Simulation summary

Mo6GeSi2 (#189) by HSE06 => calculated band gap Eg 0.00 eV
InB4N5 (#44) by r2SCAN => CBM effective mass 0.51 m₀
CaZnGa2Al (I-4m2), +1.5% biaxial strain in the (001) plane by HISS => frequency of the lowest Γ-point optical mode (negative values denote imaginary frequencies) 88.64 cm-1
TaSnSe2 (#187) by LDA => E_form -0.68 eV per atom
wurtzite boron arsenide (#186) by RPA@r2SCAN => E_form -0.15 eV per atom
MoCoRh5Ga (Pmmm) by LDA => D(E) averaged from about 0.2 eV below to about 0.2 eV above EF 0.755 states/eV per atom
ZrTiGe (#139) by SevenNet-l3i5 (machine-learned potential) => E_form -0.77 eV per atom
TiPt2Se4Te2 (#164), ε_[11-20] = -2%, uniaxial by PBEsol => magnetization M 0.00 μB per atom
ZnIn2SiN4 (I-42m) by r2SCAN-L => cell volume per atom 12.9 Å3/atom
chalcopyrite magnesium silicon arsenide, ε_biax = -1% in the (110) plane by r2SCAN => cell length a 5.907 angstrom, lattice parameter c 10.59 angstrom, mass density 3.635 g/cm³, mean nearest-neighbor separation 2.411 angstrom, shortest As nearest-neighbour distance 2.349 angstrom, longest As bond length in the first coordination shell 2.612 angstrom; vs measured: unstrained MgSiAs2 (I-42d): a = 5.908, c = 10.6 Å
manganese aluminum (#123), under 5 GPa by rVV10 => magnetization M 0.90 μB per atom
thallium hexafluoroarsenate (#148), ε_biax = -3% in the (11-20) plane by r2SCAN => total (electronic + ionic) dielectric constant 8.0
Ir2Cu2Ag (#12) by HSE06 => calculated band gap Eg 0.00 eV
Ta2MoSe4Te2 (#156), ε_[11-20] = -3.6%, uniaxial by HISS => D(E) averaged from about 0.2 eV below to about 0.2 eV above EF 0.502 states/eV per atom
strontium selenate (#88), ε_biax = -1.5% in the (001) plane by LDA => energy difference ΔE with respect to the unstrained lattice 3.607 meV per atom, mean in-plane stress (negative in compression) -2.636 GPa
TaPd2 (#63) by HISS+SOC (remark: doubtful) => frequency of the lowest Γ-point optical mode (negative values denote imaginary frequencies) 34.34 cm-1
NiPd2In3 (P-3m1) by PBEsol => cell volume per atom 16.5 Å3/atom
Li2PtAl (#216) by PBEsol => cell volume per atom 13.4 Å3/atom; vs measured: volume = 13.47 Å³/atom (diffraction)
Fe5Al4Si (#123), (110)-plane biaxial strain: +3%, cell clamped out of plane by PBEsol => D(E) averaged from about 0.2 eV below to about 0.2 eV above EF 1.082 states/eV per atom, spin polarisation of the electronic states near the Fermi level -64.10 %, largest atomic spin magnetic moment 0.813 Bohr magnetons, energy difference ΔE with respect to the unstrained lattice 28.36 meV per atom, mean in-plane stress (negative in compression) 12.41 GPa
Pb2TiSe2S2 (#42) by r2SCAN (remark: without LO-TO splitting) => maximum zone-center phonon frequency (no LO-TO splitting) 430 cm-1
CoPdCu2N (P4/mmm) by r2SCAN (remark: without LO-TO splitting) => maximum zone-center phonon frequency (no LO-TO splitting) 682 cm-1
BSF (Amm2) by PET-MAD-S 1.6+D3(BJ) (machine-learned potential) => E_form -1.61 eV per atom
Au3Cu2Ag (C2/m) by MS1 (remark: doubtful: it includes the strain energy of another functional's geometry) => ΔH_mix relative to AuCu (P4/mmm) and AuAg (P4/mmm) 30.56 meV per atom
SrCa2Ag2Zn (#12) by PBEsol => longitudinal sound velocity vl (polycrystalline) 3.448 km s⁻¹, polycrystalline shear wave velocity 1.808 km s⁻¹, ΘD (elastic) 204.8 K
BaRa3Pd2O6 (#5) by r2SCAN+rVV10 => cell volume per atom 18.3 Å3/atom
BaScAgSe3 (#63) by SG4 => cell volume per atom 24.3 Å3/atom
NbPt3S6Se2 (P3m1) by HSE06+D3(BJ) => cell volume per atom 18.3 Å3/atom
In2Te (#164) by LDA => cell volume per atom 28.0 Å3/atom
Na3ZnF6 (R3) by HSE06 (remark: without LO-TO splitting) => maximum zone-center phonon frequency (no LO-TO splitting) 431 cm-1
V4CrMn (#123) by HSEsol => D(E) averaged from about 0.2 eV below to about 0.2 eV above EF 0.534 states/eV per atom
Zr2TeSe6 (#12) by PBEsol => mass density 5.639 g/cm³, mean nearest-neighbor separation 2.688 angstrom, cell length a 13.86 angstrom, length of lattice vector b 3.793 angstrom, lattice parameter c 9.044 angstrom, angle between the a and c axes of the conventional cell 103.9 degrees
YNi2Zn (#166) by r2SCAN => mass density 6.876 g/cm³, mean nearest-neighbor separation 2.481 angstrom, cell length a 4.103 angstrom, lattice parameter c 13.50 angstrom, average nearest-neighbor distance at the 6-coordinate Zn site 2.410 angstrom